Crystal  Symmetry  Theory  Remark  Volume [Å³/atom]  lab value
Cd2 Se1 Te3 Zn2  Fmm2, orthorhombic  MACE-MPA-0+D3(BJ) (machine-learned potential)  -  30  -
titanium(IV) oxide (TiO2)  P3_121, trigonal  PBEsol  -  19  TiO2 (P42/mnm): volume = 10.41 Å³/atom (diffraction)
cadmium pyrovanadate (Cd2V2O7)  C2/m, monoclinic  MACE-MPA-0 (machine-learned potential)  -  15  Cd2V2O7 (P-1): volume = 12.79 Å³/atom (296 K, diffraction)
zinc nickel oxide (ZnNi3O4)  Pm-3m, cubic  PBEsol  not the ground state  9  -
potassium silver oxide (KAgO)  I4/mmm, tetragonal  MACE-MPA-0 (machine-learned potential)  -  24  volume = 22.40 Å³/atom (diffraction)
barium strontium silicide (BaSrSi4)  I-4m2, tetragonal  PET-OMat-S (machine-learned potential)  -  24  -
potassium sodium palladium oxide (KNaPd4O6)  R3m, rhombohedral  MACE-MPA-0 (machine-learned potential)  -  17  -
cubic calcium difluoride  -  PBE  -  14  volume = 13.59 Å³/atom (diffraction)